Formula & Symmetry & Case & Theory & Volume [Å³/atom] & experiment \\
\hline
WNi6Zn & P4/mmm & +2% biaxial strain in the (001) plane & PET-OMat-S (machine-learned potential) & 11.8 & - \\
KRuO$_3$ & P4/mmm, tetragonal & - & r²SCAN-L & 11.8 & - \\
marcasite iron disulphide & - & - & PET-OMAD-S (machine-learned potential) & 13.0 & volume 13.61 Å³/atom (diffraction) \\
CoNi$_5$ & Cmmm, orthorhombic & - & EAM (force field) & 10.9 & - \\
Ti$_3$Zn$_2$Ga & P4/mmm, tetragonal & -1.5% biaxial strain in the (001) plane & r²SCAN & 15.1 & - \\
Fr$_2$KBiH$_2$F$_4$ & I4/mmm, tetragonal & - & r²SCAN & 22.5 & - \\
Ba2WO4 & I4/mmm & - & HSE06 & 15.4 & - \\
Ag3Cu & P63/mmc & - & r²SCAN & 15.9 & - \\